* trigonal Bi2Fe2O5 [P-3]: r²SCAN+U+rVV10 volume 13.9 Å^3/atom
* tetragonal CuCo2Se2 [P-4m2]: r²SCAN volume 17.4 Å^3/atom
* hexagonal SrC2 [P-6m2]: GGA-PBEsol volume 18.5 Å^3/atom; vs experiment: SrC2 (I4/mmm): volume 19.09 Å³/atom (diffraction)
* monoclinic Bi2ZnZrO6 [P2_1]: r²SCAN+rVV10 volume 13.7 Å^3/atom
* triclinic CoTa2O7 [P-1]: r²SCAN+U+rVV10 volume 11.1 Å^3/atom
* Cu3Ti-type Cu3Sn: r²SCAN volume 14.0 Å^3/atom; vs experiment: volume 14.05 Å³/atom (diffraction)
* orthorhombic MnAlSi2 [Cmmm]: r²SCAN volume 14.7 Å^3/atom
* hexagonal Nb3N2 [P6_3/mmc]: r²SCAN volume 12.4 Å^3/atom
* YMnInO5 [Pnma]: r²SCAN+U volume 11.9 Å^3/atom
* orthorhombic Sn2(PO4)Cl [Ama2]: r²SCAN+rVV10 volume 17.3 Å^3/atom; vs experiment: volume 17.37 Å³/atom (diffraction)
* trigonal Al3C [P-3m1]: r²SCAN volume 14.3 Å^3/atom
* Fe2HfO5 [Cmcm]: r²SCAN volume 12.2 Å^3/atom
* monoclinic Ti4RuGe [Pm]: r²SCAN volume 16.2 Å^3/atom
* tetragonal Fe5Si2S [P4/nmm]: r²SCAN volume 12.8 Å^3/atom
* tetragonal Mn3Ga2 [I4/mmm]: r²SCAN volume 14.2 Å^3/atom
* NaCu2Se2 [I4/mmm]: r²SCAN+rVV10 volume 19.1 Å^3/atom